DFT results

According to SevenNet-l3i5+D3(BJ) (machine-learned potential), CuCeGeH in P-3m1 has a volume per atom of 15 Å3/atom.
Measurements on NiNd2O4 (I4/mmm) find a volume of 12.96 Å³/atom (diffraction). At the DFT-PBE level, NiNd2O4 in I4/mmm (remark: not the ground state) shows a volume per atom of 13 Å3/atom.
At the PBE+D3(BJ) level, Hg3SeTe2 in P3m1 shows a volume per atom of 34 Å3/atom.
At the DFT-PBE level, MnErSi2 in Immm shows a volume per atom of 16 Å3/atom.
When unstrained Ti (P63/mmc) is measured, the volume is 17.66 Å³/atom (diffraction). According to DFT-PBE, Ti in Fm-3m (+3% biaxial strain in the (110) plane) has a volume per atom of 18 Å3/atom.
According to EAM (force field), TaMo in Pm-3m has a volume per atom of 17 Å3/atom.
Experimentally, ScCuO2 (P63/mmc) has a volume of 12.79 Å³/atom (250 K, diffraction). At the PET-MAD-S 1.6 (machine-learned potential) level, 2H-ScCuO2 in P6_3/mmc shows a volume per atom of 13 Å3/atom.
At the DFT-PBE level, TiSiO4 in Pmma shows a volume per atom of 21 Å3/atom.
At the DFT-PBEsol level, PbInSe2 in P4/mmm shows a volume per atom of 27 Å3/atom.
At the PET-MAD-S 1.6 (machine-learned potential) level, Ge3Sn3N8 in P-6 (biaxially strained by -1.2% in the (0001) plane) shows a volume per atom of 14 Å3/atom.
At the PET-OMat-S (machine-learned potential) level, Ga2MnGeO6 in P-6m2 shows a volume per atom of 11 Å3/atom.
As measured, unstrained Sb2Se2Te (R3m) has a volume of 28.79 Å³/atom (diffraction). At the PET-MAD-S 1.6+D3(BJ) (machine-learned potential) level, Sb2Se2Te in R3m (-1.5% biaxial strain in the (0001) plane) shows a volume per atom of 28 Å3/atom.
According to DFT-PBE, HfSe2 in P4_2/nmc (at 1.5 gigapascals) has a volume per atom of 23 Å3/atom.
At the EAM (force field) level, Fe3Pt2Ni3 in P4mm shows a volume per atom of 12 Å3/atom.
At the r²SCAN+SOC level, Al6MoNb in P4/mmm (at 16 gigapascals) shows a volume per atom of 14 Å3/atom.
At the DFT (r2SCAN) level, anti-CdI2-type W2C shows a volume per atom of 13 Å3/atom.